Benchmark for CsGdCdSe3 (Cmcm)

Volume
- measured: 31.48 Å³/atom (153 K, diffraction)
- calculated, rev-vdW-DF2: 31.51 Å³/atom
- calculated, GGA-PBE: 33.38 Å³/atom
- calculated, vdW-DF-cx: 30.98 Å³/atom
- calculated, HSE06+D3: 30.1 Å³/atom
- calculated, HSE06: 32.96 Å³/atom
- calculated, LDA: 29.39 Å³/atom
- calculated, r2SCAN+D3: 31.55 Å³/atom
- calculated, PBE0: 32.87 Å³/atom
- calculated, HSEsol: 31.3 Å³/atom
- calculated, B3LYP: 35 Å³/atom
- calculated, r²SCAN: 32.54 Å³/atom
- calculated, LAK: 33.57 Å³/atom
- calculated, r2SCAN+D4: 31.95 Å³/atom
- calculated, PBE+U: 33.51 Å³/atom

Density
- measured: 5.621 g/cm³ (orthorhombic, 153 K, X-ray density)
- calculated, GGA-PBEsol: 5.717 g/cm³
- calculated, r²SCAN: 5.44 g/cm³
- calculated, r2SCAN+rVV10: 5.63 g/cm³

Band gap
- measured: 2.54 eV (single crystal, (001) face)
- calculated, GGA-PBEsol: 1.46 eV
- calculated, revPBE+D3: 1.50 eV
- calculated, r2SCAN+D4: 2.53 eV
- calculated, HSEsol: 3.04 eV
- calculated, rVV10: 1.28 eV
- calculated, r²SCAN: 2.34 eV
- calculated, r2SCANh, on the r2SCAN+rVV10 structure: 3.25 eV
- calculated, GGA-PBE: 1.37 eV
- calculated, TASK, on the r2SCAN+rVV10 structure: 3.30 eV
- calculated, PBE0: 3.75 eV
- calculated, HSE06: 3.07 eV
- calculated, BLYP: 1.24 eV
- calculated, B3LYP: 3.29 eV
- calculated, CAM-B3LYP, on the r2SCAN+rVV10 structure: 5.70 eV